Simulation summary

Within r²SCAN, PdNbS₂ (No. 194) is found to have a bulk modulus of 114 GPa.
K₂PtTe (No. 63) was studied in HSE06, where its calculated band gap equals 2.0 eV.
When Na3P (P63/mmc) is measured, the volume is 23.32 Å³/atom (165 K, diffraction). hexagonal Na3P (P63/mmc) was studied in r²SCAN, where its volume equals 23 Å³/atom.
Within PBE, CaMg(TeO₃)₂ (No. 146) is found to have a density of 3.68 g/cm³, an energy above competing phases of 50 meV/atom and a cohesive energy of 4.49 eV/atom.